Q: What does the Boltzmann equation for a metal (on r²SCAN's electron-phonon coupling, with PBEsol's spin-orbit correction) give for B₁₂Hf₂Sc₃Ta (space group P6/mmm) (spin-orbit: if heavy)?
A: The phonon-limited resistivity at 300 K is 9.17 μΩ cm, the phonon-limited resistivity at 300 K along the best direction in r2SCAN, with any correction for spin-orbit coupling is 8.55 μΩ cm, the ratio of the highest to the lowest resistivity by direction in r2SCAN, with any correction for spin-orbit coupling is 1.26, the mean free path of electrons at 300 K in r2SCAN, with any correction for spin-orbit coupling is 19.6 nm, the Drude lifetime of the electrons at 300 K in r2SCAN, with any correction for spin-orbit coupling is 26.1 fs and the resistivity at 300 K of a square wire 8 nm wide in r2SCAN, with any correction for spin-orbit coupling is 23.8 μΩ cm.

Q: What does r2SCAN give for Hf3Ti2TaN6 (space group C2/m)?
A: The formation energy is -1.8 eV per atom.

Task: estimate the r²SCAN+rVV10 result for the (0001) surface plane of CoIr₂S₃Se (space group R3̄m) (remark: may be polar).
Answer: surface energy 1.3 J/m²

Q: What does r2SCAN give for Hg₂Th (space group P6₃/mmc)?
A: The density is 13.56 g/cm³, the energy above competing phases is -57 meV/atom, the cohesive energy is 2.65 eV/atom and the states at Fermi level is 0.25 per eV per atom.

Task: estimate the r2SCAN result for the (106) surface plane of Al₇Cu₂LiZn₂ (space group P4/mmm).
Answer: work function 4.1 eV

Q: What does r2SCAN give for the (001) surface plane of B₂BaC₁₆ (space group C2/m)?
A: The surface energy is 0.3 J/m².

Task: estimate the r2SCAN result for Ca5Pb3Zr8O24 (space group Pmc21).
Answer: volume 13 Å³ per atom

Task: estimate the Boltzmann equation in r²SCAN result for Cs2Nd2(SeO3)(TeO3)I4 (space group Pm) (temperature: 300).
Answer: mean lattice thermal conductivity in r2SCAN at 300 K 0.37 W/(m K), lattice thermal conductivity in its worst direction at 300 K by the Boltzmann equation in r2SCAN 0.22 W/(m K), ratio of the best direction's lattice thermal conductivity to the worst's at 300 K by the Boltzmann equation in r2SCAN 2.10, mean width of the phonons, as a share of their frequency, at 300 K by the Boltzmann equation in r2SCAN 7.00 % and share of the lattice thermal conductivity that is tunnelling between modes at 300 K by the Boltzmann equation in r2SCAN 34.00 %

Q: What does r²SCAN+rVV10 give for the (114) surface plane of ordered Hg₀.₂₅Cd₀.₇₅Se (space group I4̄2m)?
A: The surface energy is 0.5 J/m².

Q: What does r2SCAN give for Al₂GaN₃ (space group Cmc2₁)?
A: The calculated least direct gap is 3.99 eV.
Experimentally, Al2GaN3 (alloy, P63mc) has a band gap of 4.87 eV (film, optical transmittance and reflectance).

Task: estimate the r²SCAN+rVV10 result for Pb₃Rh₂Se₃ (space group R3̄).
Answer: shear modulus 36 GPa and Young's modulus 95 GPa

Q: What does r2SCAN give for Co₃Cs₂NbS₄ (space group C222) (remark: the magnetic order is undecided)?
A: The largest atomic moment is 1.83 μB, the magnetisation is 0.00 T, the size of the spin polarisation at Fermi level is 0.00 % and the lead of parallel spins over the best other order is -1 meV per magnetic atom.

Q: What does the Bethe-Salpeter equation (on r²SCAN's bands) give for beta-O₂Te (space group Pbca)?
A: The binding energy of the lowest singlet exciton by the Bethe-Salpeter equation is 0.229 eV, the height of the first bright exciton above the lowest singlet is 218 meV, the separation of the lowest singlet from the first that isn't dark is 218 meV and the height of the lowest singlet exciton above the lowest triplet is 69.4 meV.

Task: estimate the r²SCAN+rVV10 result for Ca₂GePbTe₄ (space group Pm).
Answer: density 5.74 g/cm³, energy above competing phases 33 meV/atom and cohesive energy 3.77 eV/atom

Q: What does r2SCAN give for the (110) surface plane of half-Heusler AgMgSb?
A: The work function is 4.2 eV.

Task: estimate the r2SCAN result for tialite (Al₂O₅Ti) (remark: the crystal is unstable).
Answer: energy given off in reacting with ice 0.49 eV per molecule

Task: estimate the r²SCAN+U result for TlCoPO4 (space group P21).
Answer: formation energy -1.9 eV per atom

Q: What does HSE06 with spin-orbit coupling give for Bi₄Po₃ (space group R3̄m)?
A: The band gap by HSE06 with spin-orbit coupling is 0.00 eV, the inversion energy by HSE06 (negative if inverted) is -0.36 eV and the topological band gap by HSE06 is 0.00 eV.

Q: What does r2SCAN give for CaN₂Sn (space group Fd3̄m)?
A: The net magnetic moment is 0.0 μB per atom.

Task: estimate the Boltzmann equation in PET-OMat, on a structure that the potential relaxed and DFT didn't result for Ga2SnV2O8 (space group C2/m) (temperature: 300).
Answer: mean lattice thermal conductivity at 300 K by the Boltzmann equation in a learned potential 16.04 W/(m K), lattice thermal conductivity in its best direction at 300 K by the Boltzmann equation in a learned potential 27.37 W/(m K), lattice thermal conductivity in its worst direction at 300 K by the Boltzmann equation in a learned potential 9.05 W/(m K), ratio of the best direction's lattice thermal conductivity to the worst's at 300 K by the Boltzmann equation in a learned potential 3.02, mean lattice thermal conductivity with one isotope of each element at 300 K by the Boltzmann equation in a learned potential 16.30 W/(m K) and mean width of the phonons, as a share of their frequency, at 300 K by the Boltzmann equation in a learned potential 1.17 %

Task: estimate the r2SCAN result for Al₅CrCu₂Mn₄Si₆ (space group P4mm).
Answer: volume 12 Å³ per atom

Q: What does r2SCAN give for ordered Ta₀.₅Nb₀.₅C (space group P6₃/mmc)?
A: The formation energy is -0.7 eV per atom.

Q: What does Ziman's formula (on r²SCAN's electron-phonon coupling, with PBEsol's spin-orbit correction) give for Na2AgSb2 (space group C2/m)?
A: The rise of the phonon-limited resistivity with temperature at 300 K in r2SCAN, with any correction for spin-orbit coupling is 0.342 % per K.

Q: What does linear response in PBEsol give for C₂NbTi (space group R3̄m)?
A: The electron-phonon coupling λ is 0.51.

Q: What does strained cells' levels (r²SCAN, without spin-orbit coupling) give for ordered Hg₀.₂₅Zn₀.₇₅Sb₂ (space group P2₁) (temperature: 600, bands: hse06, carriers: electrons, doping: 19)?
A: The electrons' deformation potential is 1.7 eV.

Q: What does PBEsol give for As₃Nb₄Se (space group P6̄m2)?
A: The volume is 17 Å³ per atom.

Q: What does r2SCAN give for Si₆TaW₂ (space group C222)?
A: The net magnetic moment is 0.0 μB per atom.

Task: estimate the r²SCAN+rVV10 result for Ga₈Ge₁₅Sr₄ (space group I4̄2m).
Answer: formation energy -0.3 eV per atom

Q: What does r2SCAN give for As₄Ba₃Pt₄ (space group Immm)?
A: The net magnetic moment is 0.0 μB per atom.

Task: estimate the r²SCAN+U result for the (0001) surface plane of Fe₂LiO₈Rh₃ (space group R3̄m).
Answer: work function 4.2 eV

Task: estimate the r2SCAN result for Mn2Fe3Ni3 (space group R-3m).
Answer: formation energy -0.1 eV per atom

Task: estimate the r²SCAN's bands fitted to HSE06's (with spin-orbit coupling) result for BaBiNa (space group P6̄2m).
Answer: band gap of the bands used, in HSE06 with spin-orbit coupling 0.47 eV